With PBEsol+DMFT at 600 K, paramagnetic, we obtain for distorted infinite-layer CaFeO2 a maximum instantaneous local moment along a single axis (DMFT) of 3.84 Bohr magnetons, a max. long-lived local moment mz (DMFT, PM phase) of 3.80 Bohr magnetons and a DMFT band gap in the paramagnetic phase of 2.1 eV. With r2SCAN+rVV10, we obtain for CrTeBr [I41md] a ΔEf of -0.73 eV/atom. With r2SCAN, we obtain for Mn2Fe2GaGe [#156] a ΔEf of -0.08 eV/atom. Calculations on La2RuZn4 [#129] with r2SCAN yield a shear modulus of 39 GPa and a Young's modulus (Y) of 101 GPa. With r2SCAN+rVV10, we obtain for La2SbO5 [P21] a ρ of 6.41 g cm⁻³, a signed distance to the hull of all other phases (positive above) of 118 meV atom⁻¹ and a cohesive energy Ec of 6.13 eV/atom. Calculations on Ga(CO3)F [#87] with r2SCAN+rVV10 yield a mean atomic volume of 12.8 Å3/atom. Calculations on Be2InSi2N5 [#4] with r2SCAN yield a ΔEf of -1.07 eV/atom. Calculations on MgMo3Co4Ge4 [#215] with r2SCAN+rVV10 yield a shear modulus of 99 GPa and a Young's modulus (Y) of 253 GPa. With r2SCAN, we obtain for Ca3Mg2As2S2 [#166] a magnetic moment of 0.00 μ_B/atom. Calculations on Mg3HfO5 [#63] with r2SCAN yield a ΔEf of -3.17 eV/atom. With r2SCAN, we obtain for SrRu2O6 [#162] a calculated band gap of 1.07 eV. Experimentally, it has a band gap of 0.4 eV (single crystal, 10 K, Ru L3 RIXS). Calculations on CuMn(CO3)2 [#2] with r2SCAN+U yield a shear modulus of 48 GPa and a Young's modulus (Y) of 126 GPa. Calculations on CaBe5P4 [#14] with HSE06 yield a calculated direct band gap of 1.30 eV. Calculations on NaMgScTe3 [#160] with r2SCAN yield a magnetic moment of 0.00 μ_B/atom. With SCAN, we obtain for antimony mononitride [#29] a mean atomic volume of 20.6 Å3/atom. With r2SCAN+rVV10, we obtain for SrRhCuGe2 [#119] a magnetic moment of 0.00 μ_B/atom.